Calculated properties

Task: estimate the GGA-PBEsol result for MoIr3 [P63/mmc].
Answer: room-temperature resistivity 13.7 micro-ohm cm

Task: estimate the PET-OMAD-S (machine-learned potential) result for HfTiCN [P3m1, #156].
Answer: lowest zone-center optical phonon frequency (negative if imaginary) 136.3 cm-1

Experimentally, Sc (P63/mmc) has a volume of 25.00 Å³/atom (diffraction).
Q: What does GGA-PBEsol give for hcp scandium [P6₃/mmc, #194]?
A: The mean atomic volume is 23.6 Å3/atom.

Task: estimate the r²SCAN result for InGaNAs [R3m, #160] (remark: doubtful).
Answer: mean Fermi speed 3.586 10⁵ m/s

In the lab, RbI (rock salt, Fm-3m) at ambient pressure shows a bulk modulus of 10.77 GPa (single crystal, 300 K, adiabatic, ultrasonic pulse).
Q: What does PET-OMAD-S (machine-learned potential) give for rock-salt rubidium iodide (pressurized to 2 GPa)?
A: The compression modulus is 21 GPa.

Task: estimate the r²SCAN result for B2 TaMo (in the WMo lattice) (remark: without LO-TO splitting).
Answer: top zone-centre optical mode 248 cm-1

When TiH2 (Fm-3m) is measured, the volume is 7.42 Å³/atom (diffraction).
Task: estimate the GGA-PBEsol result for titanium(II) hydride [P4₂/mnm, #136] (remark: doubtful: it relaxed to a cell whose proportions differ from the given one's by over 8%).
Answer: mean atomic volume 7.8 Å3/atom

Q: What does MACE-MPA-0 (machine-learned potential) give for NbTi3N4 [Cmmm]?
A: The G_Hill is 141.9 GPa, the VRH Young's modulus is 360.7 GPa, the Poisson's ratio ν_H in the Hill approximation is 0.271, the speed of sound (longitudinal, polycrystalline) is 8.566 km s⁻¹, the transverse wave speed c_T in a polycrystalline solid is 4.801 km s⁻¹ and the θ_D^el is 741.8 K.

When NaCl (Fm-3m) is measured, the Poisson's ratio is 0.25 (298 K), the longitudinal speed of sound is 4.6 km/s (halite), the transverse speed of sound is 2.58 km/s (298 K, isotropic medium value) and the Debye temperature is 281 K (298 K, calorimetric, room temperature fit).
Q: What does GGA-PBE give for halite (common salt)?
A: The Poisson's ratio ν_H in the Hill approximation is 0.250, the speed of sound (longitudinal, polycrystalline) is 4.519 km s⁻¹, the transverse wave speed c_T in a polycrystalline solid is 2.609 km s⁻¹ and the θ_D^el is 302.5 K.

Task: estimate the HSE06@PBE result for GaAlBP₃ [P3m1, #156].
Answer: calculated band gap 1.61 eV

As measured, unstrained ZnSe (cubic, F-43m) has a = 5.667 Å. As measured, unstrained ZnSe (zincblende, F-43m) has a density of 5.27 g/cm³.
Q: What does GGA-PBEsol give for zinc-blende ZnSe [F-43m] (-2% biaxial strain in the (111) plane)?
A: The a is 5.581 angstrom, the volumetric mass density is 5.519 g/cm³, the mean NN distance is 2.413 angstrom, the shortest Zn–neighbor distance in the first coordination shell is 2.413 angstrom, the longest Zn bond length in the first coordination shell is 2.430 angstrom and the ε_⊥ (normal to the (111) plane) is 1.374 %.

Task: estimate the LDA result for KLiTe [P4/nmm, #129] (uniaxially strained by +2% along [001]).
Answer: E(ε) − E(0) 0.830 meV per atom and tension-positive uniaxial stress 0.504 GPa

Experimentally, ScS (Fm-3m) has a volume of 17.23 Å³/atom (diffraction).
Task: estimate the LDA result for rock-salt scandium monosulphide.
Answer: mean atomic volume 16.7 Å3/atom

Task: estimate the GGA-PBEsol result for Sn₃Sb₂ [P3̄m1, #164].
Answer: lowest zone-center optical phonon frequency (negative if imaginary) 39.01 cm-1

Q: What does GGA-PBEsol give for rhombohedral germanium(II) telluride (under biaxial strain of -1% in the (0001) plane)?
A: The calculated min. direct gap is 0.429 eV.

Experimentally, unstrained SnO2 (rutile, P42/mnm) has a band gap of 3.5 eV.
Q: What does HSE give for rutile tin(IV) oxide ((001)-plane biaxial strain: +1.5%, cell clamped out of plane)?
A: The calculated min. direct gap is 2.326 eV.